Calculated properties

GFN1-xTB (tight binding) predicts that B2NP [Pmn2_1] (shear strain of +1.8% between the [100] and [010] directions) has a strain energy per atom of 1.676 meV/atom and a σ_shear of 3.383 GPa. HISS+SOC predicts that ordered AlP0.6Sb0.4 [R3m] has a calculated smallest direct gap of 1.313 eV and an orientationally averaged effective hole mass (harmonic average) of 0.268 m_e. PBEsol gives AgInMn2Te4 [I-42m] a net magnetization of 0.00 μB per atom. PET-MAD-S 1.6 (machine-learned potential) predicts that Al5As4Sb [I-4m2] has a lowest optical phonon frequency at Γ (imaginary shown as negative) of 63.09 1/cm. PBEsol gives AuRu2Y3 [P4/mmm] (+3% strain along the [100] axis, no transverse cell relaxation) a density of states within about 0.2 eV of the Fermi energy of 0.541 states/eV per atom, a strain energy per atom of 10.40 meV/atom and a tension-positive uniaxial stress of 5.305 GPa. BLYP predicts that Ba2Rh4Ga2AsP [Amm2] (remark: doubtful: it includes the strain energy of another functional's geometry) has an enthalpy of mixing ΔH_mix from the I4mm end members BaRh2GaAs and BaRh2GaP of 1.520 meV/atom. rev-vdW-DF2 gives PZn7 [Fm-3m] (at the lattice parameters of Cu7P) a density of states within about 0.2 eV of the Fermi energy of 0.258 states/eV per atom. MACE-MPA-0 (machine-learned potential) gives LaRb2S4Sc [P2/m] an enthalpy of formation of -1.78 eV/atom. HSE06 predicts that ordered Ge0.5Si2.5N4 [F-43m] has a calculated band gap of 4.89 eV. r2SCAN predicts that N2RbTa [R-3m] has an average electron effective mass of 0.47 m_e. HSE06 predicts that CsRhTe2 [R-3m] has a calculated density of 6.651 g cm⁻³, an avg. NN distance r_NN of 2.959 Å, a length of lattice vector a of 4.138 Å, a lattice parameter c of 24.80 Å and an average Cs-site bond length (6 nearest neighbors) of 3.741 Å. LDA predicts that In2Ga2Se3Te [Cm] (+2% biaxial strain in the (100) plane) has a strain energy per atom of 5.606 meV/atom and an average in-plane stress (tensile positive) of 1.608 GPa. HSE06 predicts that AsB5N2P2 [I-4m2] (uniaxial strain ε = -1% along [001]) has a calculated band gap of 1.01 eV. When NbAs (I41md) is measured, the resistivity is 281 μΩ cm (polycrystal, 300 K, four-probe). PBEsol gives NbAs [P-6m2] (remark: doubtful) an electron-phonon resistivity at 300 K of 22.0 uOhm cm. PBEsol gives MgCdZn4S6 [P3m1] a lowest optical phonon frequency at Γ (imaginary shown as negative) of 32.06 1/cm, an average electronic part of the relative permittivity of 5.744, a lattice thermal conductivity (κ_xx + κ_yy + κ_zz)/3 at 300 K of 10.55 W/m·K, a κ_L (⊥ c, 300 K) of 12.55 W/m·K, an average κ_L at 300 K (isotopically pure) of 11.06 W/m·K and a static refractive index n(0) averaged over directions of 2.397. WC predicts that KIF2 [P63/mmc] (+1.5% biaxial strain in the (10-10) plane) (remark: without LO-TO splitting) has a highest phonon wavenumber at q = 0 (without LO–TO splitting) of 464 1/cm. HSE06 predicts that KRbTl2O2 [Cm] has a calculated smallest direct gap of 2.557 eV. HSE06 predicts that Be3Hg3S4Se2 [P3m1] has a calculated band gap of 0.52 eV. Experiment gives Se (trigonal, P3121) at ambient pressure a highest zone-centre phonon of 233 cm⁻¹ (vibrational spectroscopy). r2SCAN+D3(BJ) predicts that cyclohexaselenium (Se) (at 6 GPa) (remark: without LO-TO splitting) has a highest phonon wavenumber at q = 0 (without LO–TO splitting) of 231 1/cm. LDA predicts that B20 NiSi has a density of states within about 0.2 eV of the Fermi energy of 0.324 states/eV per atom. MACE-MPA-0 (machine-learned potential) predicts that ordered In0.75Ga0.25P0.75Sb0.25 [Pmm2] has a lowest optical phonon frequency at Γ (imaginary shown as negative) of 45.25 1/cm. MS0 predicts that Mg2Pt2Y [I4/mmm] has a density of states within about 0.2 eV of the Fermi energy of 0.476 states/eV per atom. r2SCAN+D3(BJ) predicts that H2Mg2O3 [P-3m1] (remark: without LO-TO splitting) has a highest phonon wavenumber at q = 0 (without LO–TO splitting) of 3888 1/cm. PET-OMAD-S (machine-learned potential) predicts that Ta3TiCN3 [Pm] has an enthalpy of formation of -1.17 eV/atom. TM predicts that GeMn2Se4 [Cmmm] (remark: not the ground state) has a net magnetization of 0.00 μB per atom. PBEsol gives NaAg2PoF [P4/mmm] a mean atomic volume of 19.9 Å^3/atom. In the lab, unstrained Pd3V (I4/mmm) shows a volume of 14.34 Å³/atom (diffraction). HSE06 predicts that D022 Pd3V (biaxially strained by +2% in the (001) plane) (remark: doubtful: the cells may be in different spin or electronic states, so their differences needn't come from the stated change) has a mean atomic volume of 15.0 Å^3/atom. PBEsol predicts that As4Be2Ca3Cu2 [P-3m1] has a lowest optical phonon frequency at Γ (imaginary shown as negative) of 52.23 1/cm. PBEsol+DMFT predicts that ZrTiGe [I4/mmm] has a long-time d-shell moment in the paramagnet (maximum over sites) of 0.340 Bohr magnetons, a maximum short-time (τ = 0) d-shell moment of 1.667 Bohr magnetons and a quasi-particle mass in units of the bare band mass of 1.256. PET-MAD-S 1.6 (machine-learned potential) predicts that GeSn6C [P3m1] (+2.4% biaxial strain in the (0001) plane, other dimensions held) (remark: without LO-TO splitting) has a highest phonon wavenumber at q = 0 (without LO–TO splitting) of 529 1/cm. r2SCAN predicts that MgPb2SnTe4 [R3m] (biaxially strained by -2% in the (11-20) plane) has a strain energy per atom of 6.750 meV/atom and an average in-plane stress (tensile positive) of -1.730 GPa. r2SCAN predicts that AgCaCuSi2 [I-4m2] (at 1.5 GPa) has a lowest optical phonon frequency at Γ (imaginary shown as negative) of 109.0 1/cm.